Compound & Symmetry & System & Theory & Remark & Result & observed \\
\hline
Ag2S & Cmcm & started as Cmc21 & PBEsol & - & total energy with respect to the Cmcm structure 0.58 meV per atom & - \\
MnRuPt4Al2 & R-3m & - & PBEsol & doubtful & total magnetic moment per atom 0.44 Bohr magnetons per atom & - \\
Al1 Br6 Cs2 Cu1 & P4/mmm & - & PET-OMAD-S (machine-learned potential) & - & bulk modulus B0 25 GPa & - \\
Al4 Ti3 W9 & C2 & +1.6% equibiaxial strain in (001), other strain components zero & PBE & - & density of states N(E) averaged over approximately EF ± 0.4 eV 0.741 states/eV per atom; total energy per atom referenced to zero strain 12.18 meV per atom; average in-plane stress (σxx + σyy)/2 (tensile > 0) 7.720 GPa & - \\
Se3 W1 & P4/nmm & - & PBEsol & without LO-TO splitting & highest Γ-point phonon frequency 335 cm⁻¹ & - \\
1T-SnSe₂ & P-3m1 & +3% equibiaxial strain in (0001), other strain components zero & rev-vdW-DF2 & - & calculated Eg 0.00 eV & unstrained SnSe2 (P-3m1): band gap 1.0 eV \\
Co6 In1 N2 Sc1 & P4/mmm & (001) biaxial strain, ε = -1% & PBEsol & - & strain component in the direction normal to (001) 0.775 % & - \\
ceria (CeO₂) & - & - & PBE+SOC & - & calculated Eg 1.81 eV & band gap 3.2 eV (approximate value) \\
ordered Hf₀.₅Zr₀.₅O₂ & Pc & under uniaxial strain of -2% in the [010] direction & AM05 & - & calculated Eg 3.96 eV & - \\
N2 Nb1 Zr1 & Pmma & - & PBE & - & density of states N(E) averaged over approximately EF ± 0.4 eV 0.403 states/eV per atom & - \\
Cu2 S3 Se1 Sn1 Zn1 & C2 & - & PBEsol & doubtful: the gap is so narrow that the bands may be crossed or inverted & calculated Eg 0.05 eV & - \\
Mg2ZnCdO4 & P-4m2 & +1% uniaxial strain along [110] & RPBE & - & atomic volume 13.7 Å^3/atom & - \\
As1 B1 In1 N1 & P3m1 & - & MS2 & - & density of states N(E) averaged over approximately EF ± 0.2 eV 0.269 states/eV per atom & - \\
F4 K1 Mn1 Rb1 & I4mm & - & PBE & - & unit cell dimension a 4.288 Å; c-axis length 13.71 Å; density 3.366 g cm⁻³; average nearest-neighbour interatomic distance 2.303 Å; minimum distance from F to its nearest neighbors 2.114 Å; longest F bond length in the first coordination shell 2.149 Å & - \\
β-quartz GeO2 & P6222 & at 3 GPa & PBE & - & atomic volume 16.3 Å^3/atom & GeO2 (P42/mnm) at ambient pressure: volume 9.26 Å³/atom (diffraction) \\
Ge1 La1 Pb1 & P-6m2 & - & PBE & - & density of states N(E) averaged over approximately EF ± 0.2 eV 0.618 states/eV per atom; mean Fermi speed 5.267 10⁵ m/s & - \\